Task: estimate the GLLB-SC result for PbCd₂SSe₂ (P-3m1, no. 164) (under biaxial strain of +3.6% in the (0001) plane).
Answer: calculated band gap 0.82 eV

Task: estimate the LDA (VWN) result for a two-dimensional crystal of ZnSnBr₆.
Answer: calculated band gap 1.84 eV

Q: What does hybrid DFT (HSE06) give for Ge₂SnTiO₆ (P4/mmm, no. 123)?
A: The calculated band gap is 2.77 eV.

Q: What does hybrid DFT (HSE06) give for Mg2TiSiO6 (R3)?
A: The calculated band gap is 5.20 eV.

Q: What does r2SCAN+rVV10 give for Ta₂Nb₂VC₅ (Imm2, no. 44)?
A: The calculated band gap is 0.00 eV.

Q: What does HSE06@PBE give for ordered Sn₀.₂₅Ge₀.₅Si₀.₂₅O₂ (Imm2, no. 44) (under an applied pressure of 12 GPa)?
A: The calculated band gap is 4.31 eV.

Task: estimate the PW91 result for a two-dimensional crystal of W₃S₄Se₂ (strained +4.5% along both in-plane axes).
Answer: calculated band gap 0.97 eV

Q: What does AM05 give for AlN?
A: The calculated band gap is 4.24 eV.
As measured, it has a band gap of 6.02 eV (wurtzite, 298 K).

Task: estimate the HSE06@PBE result for CaTe (P6₃/mmc, no. 194).
Answer: calculated band gap 2.85 eV
In the lab, CaTe (Fm-3m) shows an optical gap of 4.1 eV.

Task: estimate the r2SCAN+rVV10 result for PbHgSe₂ (Cm, no. 8).
Answer: calculated band gap 0.80 eV

Q: What does DFT-PBEsol give for ordered In₀.₂₅Ga₀.₇₅As₀.₅Sb₀.₅ (Amm2, no. 38) (under biaxial strain of +4.5% in the (010) plane)?
A: The calculated band gap is 0.00 eV.

Q: What does DFT (LDA) give for wurtzite CuCl (P63mc)?
A: The calculated band gap is 0.48 eV.
Measurements on CuCl (F-43m) find a band gap of 3.4 eV.

Task: estimate the BLYP result for Co5Pd (R32) (-3% uniaxial strain along [1-100]).
Answer: calculated band gap 0.00 eV

Q: What does PBE0 give for WZ InAs?
A: The calculated band gap is 1.10 eV.
In experiments on InAs (wurtzite, P63mc), the band gap is 0.48 eV (nanostructure, 10 K, polarized photocurrent spectroscopy).

Task: estimate the DFT-PBE result for NiGa₂Se₄ (I-42m, no. 121).
Answer: calculated band gap 0.00 eV

Task: estimate the rev-vdW-DF2 result for Ge₂InGaTe₅ (P3m1, no. 156) ((0001) plane strained biaxially by +2.25%, remaining dimensions unchanged).
Answer: calculated band gap 0.00 eV

Task: estimate the HSE06@PBE result for Ge5SiN8 (F-43m) (+4.5% uniaxial strain along [111], other dimensions held).
Answer: calculated band gap 2.77 eV

Task: estimate the HSE06@PBE result for a two-dimensional crystal of BiSbS₃ (strained +3% along both in-plane axes).
Answer: calculated band gap 1.15 eV

Q: What does DFT (r2SCAN) give for Co3PtSi4 (R3) (+2.4% shear strain between [0001] and [1-100])?
A: The calculated band gap is 0.00 eV.

Task: estimate the PBE+D3(BJ) result for ordered CdSe₀.₅Te₀.₅ (R3m, no. 160) (under biaxial strain of -1% in the (0001) plane) (remark: doubtful: the gap is so narrow that the bands may be crossed or inverted).
Answer: calculated band gap 0.14 eV

Task: estimate the HSE06@PBE result for ordered In₀.₂₅Al₀.₇₅N (P-6m2, no. 187).
Answer: calculated band gap 3.21 eV

Task: estimate the SCAN result for B4N3As (Pmm2) (+1% biaxial strain in the (100) plane).
Answer: calculated band gap 0.00 eV

Q: What does DFT-PBE give for ScGaN2 (P3m1)?
A: The calculated band gap is 2.47 eV.

Task: estimate the GW (G0W0@PBE) result for Li₅PS₄Cl₂ (Amm2, no. 38) (-1.5% uniaxial strain parallel to [010]).
Answer: calculated band gap 4.63 eV

Q: What does revTPSS give for BaEuTi2O6 (P4/mmm)?
A: The calculated band gap is 0.00 eV.

Task: estimate the DFT-PBE result for LaNbO₄ (I4₁/a, no. 88) (under biaxial strain of -1.5% in the (001) plane).
Answer: calculated band gap 4.11 eV
Experimentally, unstrained LaNbO4 (monoclinic fergusonite, C2/c) has a band gap of 4.35 eV (powder, UV-vis diffuse reflectance).

Task: estimate the PBE+D4 result for 15R-ZnS (R3m).
Answer: calculated band gap 2.15 eV
Experiment gives ZnS (phase not stated) a band gap of 3.7 eV (298 K).

Task: estimate the DFT-PBEsol result for CdTa₂O₆ (P4₂/mnm, no. 136) (in the MgTa₂O₆ lattice).
Answer: calculated band gap 3.06 eV

Q: What does PW91 give for InGaAlAs₃ (Imm2, no. 44)?
A: The calculated band gap is 0.50 eV.

Q: What does HSE06@PBE give for LiInO₂ (I4₁/amd, no. 141) (+1% uniaxial strain parallel to [001])?
A: The calculated band gap is 3.29 eV.
Experiment gives LiInO2 (I41/amd) an optical gap of 4.0 eV (from a Tauc plot, at an unstated temperature, by diffuse reflectance, on a powder).

Q: What does DFT (LDA) give for FeTe₂ (P-3m1, no. 164) (remark: not the ground state)?
A: The calculated band gap is 0.00 eV.
When FeTe2 (Pnnm) is measured, the band gap is 0.92 eV (thermal gap).

Task: estimate the DFT-PBE result for ordered Hf₀.₅Zr₀.₅SiO₄ (I-4m2, no. 119).
Answer: calculated band gap 4.69 eV